DFT results

## hambergite (Be2BO4H)
r2SCAN+D4 results
a-axis length: 4.418 Å
lattice parameter b: 9.697 Å
c: 12.067 Å
expt.: a = 4.436, b = 9.654, c = 12.347 Å (diffraction, on the paper's own axes)

## orthorhombic ZnEr2BaO5 (space group Pnma, No. 62)
GGA-PBEsol results
a-axis length: 12.151 Å
lattice parameter b: 5.630 Å
c: 6.964 Å
expt.: a = 7.045, b = 12.298, c = 5.694 Å (orthorhombic green phase (BaY2CuO5 type), (Pbnm setting, x-ray powder Rietveld refinement, on the paper's own axes)

## half-Heusler NiDySb
HSE06+D3 results
a-axis length: 6.191 Å
expt.: a = 6.308 Å (diffraction)

## NaBrO3 (space group P213)
PBE0 results
a-axis length: 6.737 Å
expt.: a = 6.707 Å (single crystal, 298.2 K, X-ray diffraction)

## paramelaconite (Cu4O3)
PBE+D3 results
a-axis length: 5.830 Å
c: 9.859 Å
expt.: a = 5.837, c = 9.932 Å

## NaCl-type cesium fluoride
HSE results
a-axis length: 6.073 Å
expt.: a = 6.01 Å (rock-salt, 298 K)

## rock-salt RbH (space group Fm-3m)
PBE+D3 results
a-axis length: 5.938 Å
expt.: a = 6.05 Å (rock salt)

## orthorhombic zinc silicon nitride (space group Pna2_1, No. 33)
rev-vdW-DF2 results
a-axis length: 5.260 Å
lattice parameter b: 6.274 Å
c: 5.052 Å
expt.: a = 5.246, b = 6.28, c = 5.022 Å (powder XRD, on the paper's own axes)

## orthorhombic PdAg2O2 (space group Immm, No. 71)
rVV10 results
a-axis length: 3.060 Å
lattice parameter b: 4.629 Å
c: 10.076 Å
expt.: a = 3.008 Å (X-ray powder diffraction, on the paper's own axes)

## ferroelectric LN (space group R3c, No. 161)
GGA-PBEsol results
a-axis length: 5.134 Å
c: 13.825 Å
expt.: a = 5.15, c = 13.86 Å (hexagonal, single crystal)

## monoclinic gallium(II) telluride
RPBE results
remark: it relaxed far from the starting structure
a-axis length: 21.957 Å
lattice parameter b: 4.193 Å
c: 12.387 Å
beta: 117.62 °
expt.: a = 17.404, b = 4.077, c = 10.456 Å (on the paper's own axes)

## cubic Laves phase Co2Ta
BLYP results
a-axis length: 6.806 Å
expt.: a = 6.732 Å (MgCu2 type (C15))